Calculated properties

| crystal | space group | system | method | remark | result | measured |
|---|---|---|---|---|---|---|
| Si4GeC3 | P-43m | - | WC | doubtful | DOS within ~0.4 eV of E$_{F}$ 0.116 states/eV per atom | - |
| B2 MgAu | Pm-3m | - | vdW-DF-C09 | - | DOS within ~0.4 eV of E$_{F}$ 0.276 states/eV per atom | - |
| VTa | Pm$\bar{3}$m, #221 | - | WC | - | DOS within ~0.4 eV of E$_{F}$ 1.528 states/eV per atom | - |
| B19 AuCd | Pmma | - | PBEsol | - | DOS within ~0.4 eV of E$_{F}$ 0.281 states/eV per atom; Voigt–Reuss–Hill shear modulus 22.36 GPa; Young's modulus (Voigt–Reuss–Hill average) 63.07 GPa; highest zone-center phonon frequency of the computed cell 153.4 cm^-1; Hill-averaged Poisson ratio 0.410; longitudinal sound speed in the polycrystalline material 3.234 km/s | - |
| rock-salt ScN | - | - | PBE | - | DOS within ~0.4 eV of E$_{F}$ 0.034 states/eV per atom; Voigt–Reuss–Hill shear modulus 156.6 GPa; Young's modulus (Voigt–Reuss–Hill average) 372.6 GPa; single-crystal elastic constant C11 389.7 GPa; single-crystal elastic constant C12 105.1 GPa; single-crystal elastic constant C44 167.0 GPa | - |
| tetragonal HfH$_{2}$ | - | - | PBEsol | - | DOS within ~0.4 eV of E$_{F}$ 0.184 states/eV per atom; highest zone-center phonon frequency of the computed cell 1383 cm^-1 | - |
| ordered Ta$_{0.5}$Nb$_{0.5}$N | P$\bar{6}$m2, #187 | periodic 2/2 multilayer | r²SCAN | - | DOS within ~0.4 eV of E$_{F}$ 0.072 states/eV per atom | - |
| V$_{2}$ZrB$_{6}$ | R$\bar{3}$m, #166 | - | r²SCAN | - | DOS within ~0.4 eV of E$_{F}$ 0.384 states/eV per atom | - |
| B2 AgSc | - | - | PBEsol | - | DOS within ~0.4 eV of E$_{F}$ 1.037 states/eV per atom; Voigt–Reuss–Hill shear modulus 32.51 GPa; Young's modulus (Voigt–Reuss–Hill average) 87.23 GPa; single-crystal elastic constant C11 115.5 GPa; single-crystal elastic constant C12 80.01 GPa; single-crystal elastic constant C44 48.74 GPa | - |
| face-centered cubic Sr | - | - | PBEsol | - | DOS within ~0.4 eV of E$_{F}$ 1.409 states/eV per atom; Voigt–Reuss–Hill shear modulus 6.55 GPa; Young's modulus (Voigt–Reuss–Hill average) 16.72 GPa; single-crystal elastic constant C11 15.74 GPa; single-crystal elastic constant C12 10.77 GPa; single-crystal elastic constant C44 12.25 GPa | shear modulus = 6.03 GPa, Young's modulus = 15.7 GPa, C11 = 14.7 GPa (single crystal, 298 K), C12 = 12.04 GPa (from measured phonon spectra), C44 = 9.9 GPa (from measured phonon spectra) |
| β-AlLi | Fd$\bar{3}$m, #227 | - | BLYP | - | DOS within ~0.4 eV of E$_{F}$ 0.172 states/eV per atom | - |
| AgSr | P4/mmm, #123 | - | r²SCAN | - | DOS within ~0.4 eV of E$_{F}$ 0.661 states/eV per atom | - |
| NbV2B6 | R-3m | - | PBEsol | - | DOS within ~0.4 eV of E$_{F}$ 0.434 states/eV per atom; Voigt–Reuss–Hill shear modulus 234.0 GPa; Young's modulus (Voigt–Reuss–Hill average) 555.9 GPa; highest zone-center phonon frequency of the computed cell 927.0 cm^-1; energy of mixing ΔE$_{mix}$ (reference states: NbB$_{2}$ and VB$_{2}$, both in space group P6/mmm) 34.76 meV per atom; Hill-averaged Poisson ratio 0.188 | - |
| ordered Zr$_{0.75}$Ti$_{0.25}$C | Pm$\bar{3}$m, #221 | - | WC | - | DOS within ~0.4 eV of E$_{F}$ 0.168 states/eV per atom | - |
| face-centered cubic Pd | - | - | LDA | doubtful | DOS within ~0.4 eV of E$_{F}$ 1.617 states/eV per atom | - |
| NiGa | R-3m | - | LDA | - | DOS within ~0.4 eV of E$_{F}$ 0.452 states/eV per atom | - |
| PbMg$_{3}$S$_{4}$ | Pm$\bar{3}$m, #221 | - | PBE | - | DOS within ~0.4 eV of E$_{F}$ 0.032 states/eV per atom | - |
| PtSc | R$\bar{3}$m, #166 | - | PBEsol | - | DOS within ~0.4 eV of E$_{F}$ 0.643 states/eV per atom; Voigt–Reuss–Hill shear modulus 44.23 GPa; Young's modulus (Voigt–Reuss–Hill average) 121.0 GPa; single-crystal elastic constant C11 221.4 GPa; single-crystal elastic constant C12 122.1 GPa; single-crystal elastic constant C13 112.0 GPa | - |
| TiIn2 | P4/mmm | - | LDA | - | DOS within ~0.4 eV of E$_{F}$ 0.938 states/eV per atom; spin polarization ratio near the Fermi energy 0.41 %; largest single-site spin moment (m$_{max}$) 0.209 μB | - |
| Cr | Im$\bar{3}$m, #229 | - | r²SCAN | - | DOS within ~0.4 eV of E$_{F}$ 0.657 states/eV per atom | - |
| Co$_{2}$HfSi$_{2}$ | I4/mmm, #139 | - | LDA | - | DOS within ~0.4 eV of E$_{F}$ 0.525 states/eV per atom | - |
| PbPd$_{2}$La | P4/mmm, #123 | - | LDA | - | DOS within ~0.4 eV of E$_{F}$ 0.525 states/eV per atom; Voigt–Reuss–Hill shear modulus 20.27 GPa; Young's modulus (Voigt–Reuss–Hill average) 57.06 GPa; highest zone-center phonon frequency of the computed cell 131.2 cm^-1; Hill-averaged Poisson ratio 0.408; longitudinal sound speed in the polycrystalline material 3.420 km/s | - |
| TiLuN$_{2}$ | P4/mmm, #123 | - | PW91 | - | DOS within ~0.4 eV of E$_{F}$ 0.306 states/eV per atom | - |
| Pt$_{3}$Ir | Pm$\bar{3}$m, #221 | - | LDA | - | DOS within ~0.4 eV of E$_{F}$ 1.409 states/eV per atom | - |